Formula & Space group & System & Functional & Calculated bandgap energy [eV] & lab value \\
\hline
CdZn$_5$MgO$_7$ & Cm, No. 8 & - & AM05 & 0.7 & - \\
rutile MgF$_2$ & P4$_2$/mnm, No. 136 & +4.5% shear, axes [001] and [110] & HSE06@PBE & 9.3 & unstrained MgF2 (P42/mnm): band gap 12.4 eV (reflectance) \\
Bi$_3$Mg$_2$As & C2, No. 5 & - & HSEsol+SOC & 0.2 & - \\
RuTi$_2$Zr$_2$ & R$\bar{3}$m, No. 166 & - & LDA & 0.0 & - \\
Al$_3$InAs$_2$SbP & Pm, No. 6 & at the lattice parameters of InGa$_3$As$_2$SbP & TASK & 1.7 & - \\
Sr2Ta2O7 & Cmcm & - & HSE06 & 4.4 & band gap 4.5 eV \\
Ni$_2$SrAs$_2$ & P$\bar{3}$m1, No. 164 & - & r2SCAN+SOC & 0.0 & Ni2SrAs2 (I4/mmm): band gap 0 eV (a metal, no gap) \\
SbI3Br2Cl6 & P-1 & at 1.5 GPa & DD-RSH-CAM & 2.7 & - \\
GaScN$_2$ & R$\bar{3}$m, No. 166 & - & r2SCAN+rVV10 & 1.8 & - \\
chalcopyrite ZnGeSb$_2$ & - & (001)-plane biaxial strain: -3% & revPBE0 & 1.1 & - \\
AlTiTa$_2$N$_2$ & P4/nmm, No. 129 & - & HSE03 & 0.0 & - \\
CoIrTiGe & I$\bar{4}$m2, No. 119 & +1% [001] uniaxial strain & HSE06 & 0.0 & - \\
HgNb$_3$ & Pm$\bar{3}$n, No. 223 & - & HISS & 0.0 & - \\
Si$_5$Ge & P3m1, No. 156 & - & HSE06 & 1.1 & - \\
BSb & P42/mnm & - & HISS & 1.3 & - \\
ZnAgIn & P$\bar{6}$m2, No. 187 & - & AM05 & 0.0 & - \\